DFT results

We ran HSE06 hybrid DFT on Ti6C3N [C2] and found that its volume per atom is 11.7 A^3/atom.
We ran PET-OMat-S (machine-learned potential) on triniobium aluminide [P4/mmm] and found that its volume per atom is 17.7 A^3/atom.
When Ag7Cu [R-3m] (-1% biaxial strain in the (0001) plane) is calculated with r2SCAN meta-GGA, the volume per atom is 16.5 A^3/atom.
When ordered Cs0.5Rb0.5H [P4/mmm] is calculated with DFT (PBEsol), the volume per atom is 24.0 A^3/atom.
We ran DFT (PBEsol) on Rh5Ni2 [I4/mmm] (at 8 GPa) and found that its volume per atom is 12.3 A^3/atom.
When GaAs5Se6Te3 [P3m1] (biaxially strained by -3% in the (0001) plane) is calculated with MACE-MPA-0+D3(BJ) (machine-learned potential), the volume per atom is 23.5 A^3/atom.
We ran r2SCAN meta-GGA on Nb4V2Mo3 [P-3m1] and found that its volume per atom is 16.1 A^3/atom.
When Hg3Mn4S3Te4 [R3m] is calculated with r2SCAN meta-GGA, the volume per atom is 29.2 A^3/atom.
When ordered GaP0.375Sb0.625 [P3m1] is calculated with PET-OMAD-S (machine-learned potential), the volume per atom is 25.2 A^3/atom.
When hexagonal gadolinium(III) oxide (biaxially strained by -1.6% in the (11-20) plane) is calculated with DFT (PBEsol), the volume per atom is 13.7 A^3/atom. Experiment gives unstrained Gd2O3 (Ia-3) a volume of 15.70 Å³/atom (diffraction).
We ran PBEsol+D3(BJ) on Rb2Ga2As2O [C2/m] and found that its volume per atom is 22.8 A^3/atom.
We ran r2SCAN meta-GGA on B4NP2As [P3m1] (at 10 GPa) and found that its volume per atom is 10.3 A^3/atom.